| Crystal | Method | Lattice parameter a [Å] | measured |
|---|---|---|---|
| garnet-type Co₃Al₂Si₃O₁₂ | AM05 | 11.431 | a = 11.46 Å (diffraction) |